Calculated properties

Calculations on KSrFeAmO6 (F-43m) with HSE06 yield a computed smallest direct gap of 1.84 eV.
With r2SCAN, we obtain for Pb2Y2O7 (Fd-3m) a computed smallest direct gap of 1.52 eV and a computed band gap including spin-orbit coupling of 1.49 eV.
With HSE06, we obtain for Pb2O3 (Cmcm) a computed smallest direct gap of 2.04 eV, a computed band gap including spin-orbit coupling of 1.86 eV and a computed lowest direct bandgap including spin-orbit interaction of 2.02 eV.
With HSE06, we obtain for ordered Rb0.2Na0.8Br (C2/m) a computed smallest direct gap of 5.35 eV, a computed band gap including spin-orbit coupling of 5.17 eV and a computed lowest direct bandgap including spin-orbit interaction of 5.17 eV.
Calculations on Na3Ba3Sb2As (P-62m) with r²SCAN+rVV10 yield a computed smallest direct gap of 1.06 eV and a computed band gap including spin-orbit coupling of 1.01 eV.
Calculations on C8H24Br2N4 (P21/c) with HSE06 yield a computed smallest direct gap of 6.22 eV and a computed band gap including spin-orbit coupling of 6.19 eV.
With HSE06, we obtain for CsLi2HoI6 (R-3) (remark: 4f levels left out) a computed smallest direct gap of 4.55 eV, a computed band gap including spin-orbit coupling of 3.98 eV and a computed lowest direct bandgap including spin-orbit interaction of 4.16 eV.
Calculations on squaric acid (C4H2O4) with HSE06 yield a computed smallest direct gap of 4.35 eV and a computed band gap including spin-orbit coupling of 4.11 eV.
With HSE06, we obtain for Na2GaF5 (Cmcm) a computed smallest direct gap of 8.08 eV and a computed band gap including spin-orbit coupling of 8.08 eV.
Calculations on CaLa2CoO6 (P-1) with r²SCAN+U yield a computed smallest direct gap of 2.03 eV.
Calculations on Pa(SO4)2F (P-3m1) with r2SCAN yield a computed smallest direct gap of 2.34 eV and a computed band gap including spin-orbit coupling of 2.14 eV.
With HSE06, we obtain for TlNiSbS3 (P21/m) a computed smallest direct gap of 0.84 eV and a computed band gap including spin-orbit coupling of 0.77 eV.
With HSE06, we obtain for CsWCl6 (C2/c) a computed smallest direct gap of 1.34 eV.
With r2SCAN, we obtain for NaBi3O4Cl2 (Amm2) a computed smallest direct gap of 3.13 eV and a computed band gap including spin-orbit coupling of 2.55 eV. Experiment gives NaBi3O4Cl2 (alloy, I4/mmm) a band gap of 3.04 eV (UV-vis diffuse reflectance).
With HSE06, we obtain for CsLi2BaCl5 (P4/mmm) a computed smallest direct gap of 6.40 eV and a computed band gap including spin-orbit coupling of 6.35 eV.
Calculations on orthorhombic BaSi2O5 with HSE06 yield a computed smallest direct gap of 6.63 eV and a computed band gap including spin-orbit coupling of 6.58 eV.
With HSE06, we obtain for CsNiScS3 (P21/m) a computed smallest direct gap of 1.36 eV.
With r²SCAN+rVV10, we obtain for Ba2MgHfSe5 (Cmc21) a computed smallest direct gap of 1.25 eV and a computed band gap including spin-orbit coupling of 1.06 eV.
With HSE06, we obtain for Li3Y2ScTe6 (C2/m) a computed smallest direct gap of 2.15 eV, a computed band gap including spin-orbit coupling of 1.16 eV and a computed lowest direct bandgap including spin-orbit interaction of 2.01 eV.
With r²SCAN+U, we obtain for AlVMoO6 (P42nm) a computed smallest direct gap of 1.34 eV.
With HSE06, we obtain for ordered Rb1.5Na0.5AgBi (Pm) a computed smallest direct gap of 1.32 eV, a computed band gap including spin-orbit coupling of 0.82 eV and a computed lowest direct bandgap including spin-orbit interaction of 0.98 eV.
With HSE06, we obtain for C12H6Br2Cu2FeN8 (C2/c) a computed smallest direct gap of 2.41 eV and a computed band gap including spin-orbit coupling of 2.32 eV.
Calculations on GdBiO4 (C2/c) with HSE06 yield a computed smallest direct gap of 2.29 eV and a computed band gap including spin-orbit coupling of 2.24 eV.
With HSE06, we obtain for BaBiF5 (C2/c) a computed smallest direct gap of 5.87 eV, a computed band gap including spin-orbit coupling of 5.02 eV and a computed lowest direct bandgap including spin-orbit interaction of 5.02 eV.
Calculations on SrMnSi2O6 (C2/c) with HSE06 yield a computed smallest direct gap of 4.94 eV.
Calculations on C10H21ClN2O (P21) with HSE06 yield a computed smallest direct gap of 4.03 eV and a computed band gap including spin-orbit coupling of 4.03 eV.
With HSE06, we obtain for V3Te2Se2 (C2/m) a computed smallest direct gap of 0.65 eV.
Calculations on SrBiNpO6 (P-31c) with HSE06 yield a computed smallest direct gap of 2.90 eV, a computed band gap including spin-orbit coupling of 2.57 eV and a computed lowest direct bandgap including spin-orbit interaction of 2.57 eV.
Calculations on CsICl6 (C2/c) with HSE06 yield a computed smallest direct gap of 3.13 eV, a computed band gap including spin-orbit coupling of 2.65 eV and a computed lowest direct bandgap including spin-orbit interaction of 2.79 eV.
With HSE06, we obtain for MnPtSbO6 (C2/c) a computed smallest direct gap of 1.58 eV and a computed band gap including spin-orbit coupling of 1.45 eV.
With HSE06, we obtain for elpasolite Cs2KFeF6 a computed smallest direct gap of 6.37 eV.
Calculations on K3La3SnS8 (R-3m) with r²SCAN+rVV10 yield a computed smallest direct gap of 1.20 eV and a computed band gap including spin-orbit coupling of 1.16 eV.